Simulation summary

At the r2SCAN, at 300 K with vibrations level, rhombohedral C2NbZr (space group R-3m, No. 166) shows a volume at 300 K with vibrations by r2SCAN of 12.18 Å³ per atom.

At the r2SCAN, at 300 K with vibrations level, WC-type HfS (space group P-6m2) shows a volume at 300 K with vibrations by r2SCAN of 17.26 Å³ per atom.

At the r2SCAN, at 300 K with vibrations level, orthorhombic AsLaS (space group Pnma, No. 62) shows a volume at 300 K with vibrations by r2SCAN of 24.32 Å³ per atom.

At the r2SCAN, at 300 K with vibrations level, Nb3C (space group Pmmn) shows a volume at 300 K with vibrations by r2SCAN of 15.39 Å³ per atom.

At the r2SCAN, at 300 K with vibrations level, tetragonal ordered Rb0.25Na0.75Li3SiO4 (space group I4/m, No. 87) shows a volume at 300 K with vibrations by r2SCAN of 10.53 Å³ per atom.

At the r2SCAN, at 300 K with vibrations level, double perovskite InO6Sr2Ta shows a volume at 300 K with vibrations by r2SCAN of 13.57 Å³ per atom. In the lab, it shows a volume of 13.35 Å³/atom (diffraction).

At the r2SCAN, at 300 K with vibrations level, trigonal In2TeO6 (indium tellurate) (space group P321, No. 150) shows a volume at 300 K with vibrations by r2SCAN of 12.48 Å³ per atom.

According to r2SCAN, at 300 K with vibrations, CrVO4-type iron phosphate has a volume at 300 K with vibrations by r2SCAN of 10.95 Å³ per atom. As measured, FePO4 (P3121) has a volume of 13.62 Å³/atom (173 K, diffraction).

According to r2SCAN+rVV10, at 300 K with vibrations, SnAs2 (space group Pa-3) has a volume at 300 K with vibrations by r2SCAN of 24.12 Å³ per atom.

According to r2SCAN, at 300 K with vibrations, BaCaO2 (space group R-3m) has a volume at 300 K with vibrations by r2SCAN of 17.58 Å³ per atom.

According to r2SCAN+rVV10, at 300 K with vibrations, rhombohedral Ca3La3Pt4 (space group R-3, No. 148) has a volume at 300 K with vibrations by r2SCAN of 26.55 Å³ per atom.

At the r2SCAN, at 300 K with vibrations level, monticellite (calcium magnesium orthosilicate) (space group Pnma, No. 62) shows a volume at 300 K with vibrations by r2SCAN of 12.31 Å³ per atom. In experiments on it, the volume is 12.24 Å³/atom (diffraction).

At the r2SCAN, at 300 K with vibrations level, orthorhombic GeHfIr (space group Pnma, No. 62) shows a volume at 300 K with vibrations by r2SCAN of 16.58 Å³ per atom.

At the r2SCAN, at 300 K with vibrations level, orthorhombic GdScO3 (gadolinium scandate) (space group Pnma, No. 62) shows a volume at 300 K with vibrations by r2SCAN of 12.64 Å³ per atom. Experiment gives it a volume of 12.47 Å³/atom (diffraction).